DFT results

Formula & Space group & System & Functional & Calculated band gap [eV] & experimental value \\
\hline
Hf$_2$ZrTiO$_8$ & C222 & - & PBEsol & 3.00 & - \\
CoNiO$_2$ & R-3m & +1.2% biaxial strain in the (11-20) plane & PBEsol & 0.00 & - \\
B1 LiH & - & -0.8% uniaxial strain along [111] & WC & 2.80 & - \\
TiO$_2$-II & Pbcn & +1% uniaxial strain along [001] & GW (G0W0 from PBE) & 4.02 & TiO2 (Pbcn): optical gap 3.18 eV (nanostructure, roughly, taken as an indirect gap, at an unstated temperature, by EELS and diffuse reflectance, on a nanocrystalline powder) \\